| compound | symmetry | system | observed | method | remark | volume per atom [A^3/atom] |
|---|---|---|---|---|---|---|
| rocksalt tin telluride | Fm-3m | - | volume 31.11 Å³/atom (diffraction) | GGA-PBEsol | - | 31.1 |
| ZrS2 (zirconium disulfide) | P4_2/nmc | - | - | GFN1-xTB (tight binding) | - | 21.0 |
| VCoSi2 | P4/mmm | - | - | PET-OMat-S (machine-learned potential) | - | 11.8 |
| PdNi | P-6m2 | -0.75% biaxial strain in the (10-10) plane | - | CHGNet 0.3.0 (machine-learned potential) | - | 13.3 |
| fcc rhodium | - | - | volume 13.75 Å³/atom (diffraction) | GGA-PBE | - | 14.2 |
| HfZr5N6 | C2/m | -0.75% biaxial strain in the (010) plane | - | r²SCAN | - | 11.9 |
| MgGaP2C2 | Pmm2 | - | - | PET-OMAD-S (machine-learned potential) | - | 16.9 |
| Sr2ZrRuO6 | I4/m | +1.5% uniaxial strain along [100] | - | MACE-MPA-0 (machine-learned potential) | - | 13.6 |
| α-tungsten disilicide | - | - | volume 13.48 Å³/atom (diffraction) | GGA-PBE | - | 13.7 |
| HfWCN | P3m1 | +1% uniaxial strain along [0001] | - | PET-OMAD-S (machine-learned potential) | - | 11.1 |
| Pb6SnS7 | R-3 | -3% uniaxial strain along [11-20] | - | GGA-PBE | - | 26.9 |
| Si7Ge3Sn4 | R3m | at 1.5 GPa | - | GFN1-xTB (tight binding) | - | 24.8 |
| HgGa2S4 (mercury thiogallate) | Fmm2 | - | HgGa2S4 (I-4): volume 22.21 Å³/atom (diffraction) | GGA-PBEsol | - | 21.9 |
| SrPbTi2O6 | P4/mmm | - | - | SCAN | - | 12.0 |
| Co3PtSi4 | R3 | - | - | LDA | - | 11.2 |
| InGaPAs | P3m1 | -1.2% biaxial strain in the (0001) plane | - | GGA-PBEsol | - | 23.6 |
| ordered Sn0.5Si0.5O2 | R-3m | at 4 GPa | - | SevenNet-0 (machine-learned potential) | - | 22.0 |
| ordered GaSe0.75S0.25 | P3m1 | -1.5% biaxial strain in the (0001) plane | - | PET-OMAD-S+D3(BJ) (machine-learned potential) | - | 21.7 |
| La4V6O19 | C2 | - | - | PBE+U | - | 12.3 |
| KBiF6 | P42/mcm | - | KBiF6 (P-4c2): volume 17.33 Å³/atom (diffraction) | GGA-PBEsol | - | 17.8 |
| YNbO4 (yttrium niobate) | P-4m2 | - | YNbO4 (C2/c): volume 12.22 Å³/atom (diffraction) | AM05 | - | 11.4 |
| TiSi2O6 | C222 | - | - | GGA-PBE | - | 16.0 |
| Pt2Pd2GeSi | Cm | - | - | SevenNet-l3i5 (machine-learned potential) | doubtful | 16.4 |
| SrBi | Cmcm | - | - | GGA-PBE | - | 37.8 |